First-principles data

At the r²SCAN+U level, Ca<sub>2</sub>NiMnO<sub>6</sub> in P312 shows a V/N of 12 Å³ per atom.
According to r²SCAN+U, LiFeV(P<sub>2</sub>O<sub>7</sub>)<sub>2</sub> in P1 has a V/N of 12 Å³ per atom.
At the r²SCAN level, Ti<sub>4</sub>RhPd in P4/mmm shows a V/N of 16 Å³ per atom.
According to r²SCAN, BaPd<sub>2</sub>Sn<sub>2</sub> in C2/m has a V/N of 25 Å³ per atom.
At the r²SCAN level, Nb<sub>2</sub>Ir<sub>2</sub>GaSb in I-42d shows a V/N of 19 Å³ per atom.
At the r²SCAN+rVV10 level, C18H14BrN in P1 shows a V/N of 10 Å³ per atom.
At the r²SCAN level, In6Bi in R-3 shows a V/N of 28 Å³ per atom.
According to r²SCAN, BaCe2ZnN4 in Cmcm has a V/N of 16 Å³ per atom.
According to r²SCAN, BaRhPtIn<sub>2</sub> in P4/nmm has a V/N of 24 Å³ per atom.
According to r²SCAN, SrPd2Ge2 in I4/mmm has a V/N of 20 Å³ per atom.
According to r²SCAN, NaAgTc<sub>2</sub>O<sub>8</sub> in P-3m1 has a V/N of 17 Å³ per atom.
At the r²SCAN+rVV10 level, Rb6GaAs3 in P21/m shows a V/N of 34 Å³ per atom.
According to r²SCAN, ordered PdSn<sub>0.5</sub>Ge<sub>0.5</sub> in P2<sub>1</sub>/m has a V/N of 18 Å³ per atom.
According to r²SCAN, Fe<sub>2</sub>Pd<sub>5</sub>Pt in Pbam has a V/N of 14 Å³ per atom.
According to r²SCAN+U, Rb<sub>2</sub>InMoF<sub>6</sub> in Fm-3m has a V/N of 20 Å³ per atom.
According to r²SCAN+U, Li<sub>4</sub>Mn<sub>3</sub>SnO<sub>8</sub> in C2/m has a V/N of 10 Å³ per atom.
At the r²SCAN level, 4H-Ag in P6<sub>3</sub>/mmc shows a V/N of 17 Å³ per atom. As measured, it has a volume of 18.04 Å³/atom (diffraction).
At the r²SCAN+U+rVV10 level, KSrVCl<sub>6</sub> in P-31c shows a V/N of 29 Å³ per atom.
According to r²SCAN, ZnAtO<sub>3</sub>(OH) in Cc has a V/N of 14 Å³ per atom.
According to r²SCAN+rVV10, Pb<sub>3</sub>S<sub>2</sub>Cl<sub>2</sub> in C2/m has a V/N of 32 Å³ per atom.
According to r²SCAN, Rb2LiCu3F12 in R-3m has a V/N of 14 Å³ per atom.
According to r²SCAN+rVV10, KAl2Br8 in P-1 has a V/N of 34 Å³ per atom.
At the r²SCAN+U+rVV10 level, Tl<sub>2</sub>VCl<sub>5</sub> in P4/mmm shows a V/N of 28 Å³ per atom.
According to r²SCAN, LaNi<sub>5</sub>B<sub>2</sub> in Immm has a V/N of 12 Å³ per atom.